1. AlBSb2 (space group R3m), +1.5% biaxial strain in the (10-10) plane: PBEsol volume 23.9 Å³/atom
2. tetragonal UNi$_{2}$Ge$_{2}$ (space group No. 139), ε$_{biax}$ = +3% in the (100) plane: LDA density of states within about 0.4 eV of the Fermi level 1.745 states/eV per atom, largest spin moment on one atom 1.762 μB
3. tetragonal UCu$_{2}$Si$_{2}$ (space group No. 139): optB88-vdW+SOC density of states within about 0.4 eV of the Fermi level 1.186 states/eV per atom, largest spin moment on one atom 1.800 μB, largest orbital moment on one atom, in size 2.184 μB [experiment: ordered moment = 2 μB (for U, neutron powder diffraction)]
4. Mo4Rh8Co3Ni (space group Cm), +1% biaxial strain in the (010) plane: r2SCAN (remark: doubtful) volume 13.5 Å³/atom
5. trigonal CoCu$_{3}$Al$_{6}$ (space group No. 156): LDA computed band gap 0.00 eV
6. trigonal InMnVF$_{6}$ (space group No. 149), uniaxially strained by -1.2% along [11$\bar{2}$0]: PBEsol+U magnetic moment 0.78 μB/atom
7. trigonal silicon carbide (space group No. 156), uniaxially strained by +1% along [1$\bar{1}$00]: HSE06 mean transverse strain -0.140 %
8. orthorhombic Mg$_{2}$PN$_{3}$ (space group No. 36): mTASK computed smallest direct gap 6.508 eV
9. monoclinic lead tellurite (space group No. 14): mTASK hole mass (harmonic mean over directions) 1.291 m_e
10. tetragonal Ti$_{5}$Ag$_{3}$ (space group No. 123): r2SCAN (remark: without LO-TO splitting) highest zone-center phonon 297 cm-1
11. hexagonal boron monoselenide (space group No. 194): HSE06 (remark: doubtful: it includes the strain energy of another functional's geometry) formation energy 1.13 eV/atom
12. monoclinic CaSb$_{4}$ (space group No. 14): HSEsol computed smallest direct gap 0.986 eV
13. SrCu2GeS4 (space group P3221): HSEsol computed smallest direct gap 2.500 eV
14. rhombohedral Sc$_{3}$Ag$_{3}$VS$_{8}$ (space group No. 166): HSE06 (remark: doubtful) volume 20.1 Å³/atom
15. Os4Au5 (space group I4/mmm): r2SCAN formation energy 0.52 eV/atom
16. trigonal Ge$_{3}$Cl$_{2}$Br$_{4}$ (space group No. 164), (0001) biaxial strain, ε$_{∥}$ = +3.6%, ε$_{⊥}$ = 0: rev-vdW-DF2 (remark: doubtful) hole mass (harmonic mean over directions) 1.486 m_e
17. Ta4Ni3 (space group P6/mmm): MACE-MPA-0 (machine-learned potential) formation energy -0.22 eV/atom
18. tetragonal LiNbIrAl (space group No. 129): RPA@r2SCAN energy relative to the F-43m order 435.2 meV/atom
19. tetragonal carbon dioxide (space group No. 136), at 4 GPa: optB88-vdW bulk modulus 34 GPa [experiment: CO2 (Pa-3) at ambient pressure: bulk modulus = 6.35 GPa (150 K, adiabatic)]
20. orthorhombic BiNO$_{2}$F$_{6}$ (space group No. 65): HSE06+D3 computed smallest direct gap 5.312 eV
21. monoclinic TiRh$_{2}$Al$_{5}$ (space group No. 8), uniaxially strained by -0.8% along [001]: HSE03+SOC density of states within about 0.2 eV of the Fermi level 0.410 states/eV per atom
22. trigonal SrCaMgH$_{6}$ (space group No. 156): HSE06 elastic constant C33 95.34 GPa, elastic constant C44 40.12 GPa, Poisson's ratio (Hill average) 0.187, longitudinal speed of sound in a polycrystal 6.241 km/s, transverse speed of sound in a polycrystal 3.873 km/s, elastic Debye temperature 567.3 K
23. orthorhombic TaMn$_{2}$AlB$_{4}$ (space group No. 47): OFR2 magnetic moment 0.44 μB/atom
24. tetragonal Ca$_{5}$Ga$_{4}$Sn (space group No. 123): r2SCAN+rVV10 volume 24.7 Å³/atom